formula, space group, case, method, remark, "calculated direct gap Eg,dir [eV]", observed
GeSiO4, P-421m, -, DFT-HSE06, -, 4.623, -
InSc2N3, "I4/mmm, No. 139", -, DFT-PBEsol, -, 0.490, -
SnZnSb2 (110), "I-42d, No. 122", 6.7 Å film, HSE03, doubtful: the gap is so narrow that the bands may be crossed or inverted, 0.614, bulk SnZnSb2 (I-42d): band gap = 0.4 eV
In4P3As, Cm, "(010) surface, 10.5 Å film", DFT-PBEsol, -, 1.189, -
Rb5H4Cl (001), "I4/mmm, No. 139", 9.3 Å film, HSE06@PBE, -, 3.465, -
KCsO (110), "F-43m, No. 216", 9.3 Å film, PBE+D3(BJ), -, 1.070, -
alpha-GeSe, -, -, DFT-PBE, -, 0.888, "smallest direct gap = 1.21 eV (orthorhombic layered, 300 K, photoreflectance)"
AlGaNP (11-20), "P3m1, No. 156", 3.5 Å film, DFT-PBE, -, 2.407, -
InS, "P-6m2, No. 187", "two-dimensional crystal, 3 layers", PBE+D3(BJ), -, 1.208, "bulk InS (orthorhombic, Pnnm): smallest direct gap = 2.58 eV (single crystal, 10 K, optical absorption)"
ScGeBiTe4, "R3m, No. 160", -, vdW-DF-cx, -, 0.788, -
Li6TeO6 (10-11), "R-3, No. 148", 5.0 Å film, DFT-PBEsol, -, 2.677, -
sphalerite-type CdSe, -, -, HSE06@PBE, -, 1.237, "band gap = 1.7 eV (sphalerite, 300 K, direct)"